Computed values

We ran DFT (PBEsol) on cubic SnTi3 (Pm-3m, #221) (remark: without LO-TO splitting) and found that its top zone-centre optical mode is 246 1/cm.
When monoclinic Sn4Pd3 (C2/m, #12) is calculated with HSE06 hybrid DFT, the theoretical energy band gap is 0.00 eV.
When tetragonal Co5Ag2 (I4/mmm, #139) is calculated with DFT (PBEsol) (remark: without LO-TO splitting), the top zone-centre optical mode is 263 1/cm.
We ran r2SCAN+D3(BJ) on orthorhombic Pd3Na2O4 (Immm, #71) (+2% uniaxial deformation along [001]) and found that its elastic strain energy is 1.729 meV/atom and its uniaxial tensile stress (negative in compression) is 2.265 GPa.
When TiCd2Sn (P4/mmm) (on the lattice of TiAu2Sn) is calculated with DFT (PBEsol), the DOS within ~0.2 eV of E_F is 0.381 states/eV per atom, the ⟨v_F⟩ is 5.271 10⁵ m/s, the ħω_p (directional average) is 4.441 eV, the basal-plane Drude plasma energy ħω_p is 4.583 eV, the unscreened plasma frequency along c is 4.144 eV and the mean ρ_0 × λ over crystal directions is 16.61 10⁻¹⁶ Ω m².
When Ba2Au2Sn (Immm) (-3% biaxial strain in the (100) plane) is calculated with DFT (PBEsol), the mean atomic volume is 28.2 Å^3/atom.
We ran AM05 on HfPdGe (F-43m) and found that its theoretical E_g (direct) is 1.504 eV.
When rhombohedral NaGeAs (R3m, #160) is calculated with DFT-LDA (remark: doubtful: the gap is so narrow that the bands may be inverted), the hole effective mass (harmonic mean over directions) is 0.317 m0.
We ran r2SCAN meta-GGA on hexagonal ScCsS2 (P63/mmc, #194) (-4.5% uniaxial deformation along [1-100], cell otherwise fixed) and found that its elastic strain energy is 15.83 meV/atom and its uniaxial tensile stress (negative in compression) is -4.490 GPa.
When trigonal BiVBaO6 (P312, #149) is calculated with PBEsol+U, the electron band mass is 0.51 m0.
We ran PET-OMAD-S (machine-learned potential) on rhombohedral GaIn3ScN5 (R3m, #160) and found that its frequency of the lowest Γ-point optical mode (negative values denote imaginary frequencies) is 48.38 1/cm.
We ran r2SCAN+rVV10 on trigonal Sc2Sn2Te5 (P-3m1, #164) and found that its formation energy from the elements is -0.87 eV/atom.
We ran PET-OMat-S (machine-learned potential) on trigonal Cd2BeS3 (P3m1, #156) and found that its mean atomic volume is 22.0 Å^3/atom.
When cubic Y4SrBaO8 (F-43m, #216) is calculated with DFT (PBEsol), the electron band mass is 0.44 m0.
We ran r2SCAN meta-GGA on tetragonal RuMoW (P4/nmm, #129) (lattice fixed to that of NbMoRu) and found that its DOS within ~0.2 eV of E_F is 0.673 states/eV per atom, its ħω_p (directional average) is 4.032 eV, its basal-plane Drude plasma energy ħω_p is 4.583 eV, its unscreened plasma frequency along c is 2.600 eV, its mean ρ_0 × λ over crystal directions is 12.70 10⁻¹⁶ Ω m² and its product of resistivity and electron mean free path in the ab plane is 9.648 10⁻¹⁶ Ω m².
Experimentally, SrCuO2 (Cmcm) has an optical gap of 1.42 eV (roughly, for light polarised along the Cu–O chains, at 300 K, by optical absorption and photoreflectance, on a single crystal). When infinite-layer SrCuO2 (P4/mmm) (+6.75% shear strain between [110] and [001]) is calculated with HSE06 hybrid DFT, the theoretical energy band gap is 0.00 eV.